First-principles data

r²SCAN predicts that rhombohedral SnPb₃O₆ [R-3, rhombohedral] has a computed minimum direct band gap of 1.772 eV.
TM gives orthorhombic CaSe₂ [Cmcm, orthorhombic] a density of electronic states g(E) within roughly 0.2 eV on either side of the Fermi level of 0.433 states/eV per atom.
GGA-PBEsol gives ScPtPdIn [F-43m] (-3.6% biaxial strain in the (111) plane, other dimensions held) (remark: without LO-TO splitting) a top zone-centre optical mode of 259 cm-1.
HSE gives rhombohedral Cr₄Te₅Se₃ [R3, rhombohedral] a net magnetization of 0.89 μB/atom.
TASK predicts that monoclinic InScN₂ [P2/m, monoclinic] has a computed minimum direct band gap of 2.487 eV.
r²SCAN predicts that orthorhombic GaBP₂ [Pmc2₁, orthorhombic] has an average electron effective mass of 0.31 mₑ.
r²SCAN gives tetragonal Al₂Ru [I4/mmm, tetragonal] (+2.25% uniaxial deformation along [001]) a volume per atom of 13.9 A^3/atom.
r2SCAN+SOC predicts that TaNb2Mo2Rh [I4mm] has a density of electronic states g(E) within roughly 0.4 eV on either side of the Fermi level of 0.648 states/eV per atom and an enthalpy of mixing ΔH_mix from the P4/mmm end members Ta₃Mo₂Rh and Nb₃Mo₂Rh of 1.223 meV atom⁻¹.
GGA-PBEsol predicts that Ru3Zn [I4/mmm] has a lowest q = 0 optical phonon frequency ν_opt (minus sign if imaginary) of 120.6 cm-1.
Tersoff (force field) predicts that Si3Ge7 [R3m] (+2% biaxial strain in the (0001) plane, other dimensions held) has a strain energy of 10.90 meV atom⁻¹ and a mean in-plane stress (negative in compression) of 3.835 GPa.
GGA-PBEsol gives tetragonal WBaSe₄ [I4₁/amd, tetragonal] (remark: without LO-TO splitting) a top zone-centre optical mode of 318 cm-1.
GGA-PBEsol gives monoclinic PdNiCo₄Fe₆ [C2/m, monoclinic] a formation energy of 0.05 eV per atom.
LAK gives orthorhombic SnGaAgSc [Pmmm, orthorhombic] a formation energy of -0.26 eV per atom.
r²SCAN gives rhombohedral VAuS₂ [R-3m, rhombohedral] a lowest q = 0 optical phonon frequency ν_opt (minus sign if imaginary) of 89.24 cm-1.
GGA-PBEsol gives orthorhombic AlKSeTe [I2₁2₁2₁, orthorhombic] a shear sound speed (polycrystalline) of 1.479 km s⁻¹ and a ΘD (elastic) of 156.1 K.
HSEsol predicts that rhombohedral SbAsBi₆ [R3m, rhombohedral] has a volume per atom of 32.8 A^3/atom.
HSE gives ScNi4Au [F-43m] (+3.6% uniaxial strain along [111]) a computed energy gap of 0.00 eV.
GGA-PBEsol predicts that NiB [P63/mmc] has a lowest q = 0 optical phonon frequency ν_opt (minus sign if imaginary) of 207.0 cm-1.
r²SCAN predicts that lonsdaleite silicon (-1% uniaxial deformation along [0001]) (remark: without LO-TO splitting) has a top zone-centre optical mode of 520 cm-1. When unstrained Si (4-layer polytype, P63/mmc) is measured, the highest zone-centre phonon is 516 cm⁻¹ (powder, Raman at room temperature).
MACE-MPA-0 (machine-learned potential) gives PrYO2 [R-3m] (remark: without LO-TO splitting) a top zone-centre optical mode of 570 cm-1.
GFN1-xTB (tight binding) gives rhombohedral MgBe₃SeTe₃ [R3m, rhombohedral] a B0 of 82 GPa.
PBEsol+DMFT predicts that ilmenite-type LN (-0.5% (0001) biaxial strain) has a computed energy gap of 4.98 eV. When unstrained LiNbO3 (R3c) is measured, the band gap is 4.0 eV (approximate value).
GGA-PBEsol gives monoclinic K₃PSe₃S [Cm, monoclinic] a computed energy gap of 2.28 eV.
r2SCAN+rVV10 predicts that trigonal HfMnN₂ [P3m1, trigonal] (remark: doubtful: a missing or small moment may come from starting with too little spin, or none) has a density of electronic states g(E) within roughly 0.2 eV on either side of the Fermi level of 0.534 states/eV per atom and an average Fermi velocity of 3.214 10⁵ m/s.
SCAN+rVV10 gives Cd3Zr [P4/mmm] a formation energy of -0.15 eV per atom.
EAM (force field) predicts that MgCuAl [Imma] has a shear modulus (VRH average) of 25.19 GPa, an aggregate Young's modulus Y (VRH) of 68.72 GPa, a Voigt-Reuss-Hill Poisson ratio ν_VRH of 0.364, a longitudinal sound velocity vl (polycrystalline) of 5.573 km s⁻¹, a shear sound speed (polycrystalline) of 2.579 km s⁻¹ and a ΘD (elastic) of 337.8 K.
HISS predicts that triclinic KHTe [P1, triclinic] (remark: doubtful) has a computed energy gap of 1.25 eV.
optB88-vdW gives rhombohedral Ir₃Te₈ [R-3, rhombohedral] a volume per atom of 26.2 A^3/atom.
GGA-PBEsol gives rhombohedral Al₃GaInN₅ [R3m, rhombohedral] a volume per atom of 11.6 A^3/atom.
GGA-PBEsol predicts that tetragonal AlBN₂ [P-4m2, tetragonal] has a lowest q = 0 optical phonon frequency ν_opt (minus sign if imaginary) of 230.7 cm-1, a directionally averaged lattice thermal conductivity κL at 300 K of 131.7 W/(m K), a lattice thermal conductivity perpendicular to the c axis at 300 K of 152.0 W/(m K), a c-axis lattice thermal conductivity at 300 K of 91.13 W/(m K) and an isotopically pure lattice thermal conductivity κ_pure at 300 K, averaged over x, y and z of 135.2 W/(m K).
GGA-PBEsol predicts that Ag2HgBr2I2 [P1] (+1.5% biaxial strain in the (010) plane) (remark: doubtful) has a direction-averaged optical dielectric constant of 5.423 and a long-wavelength refractive index n∞ averaged over polarisation directions of 2.329.
HSE predicts that cubic NiTaSi [F-43m, cubic] (remark: without LO-TO splitting) has a top zone-centre optical mode of 312 cm-1.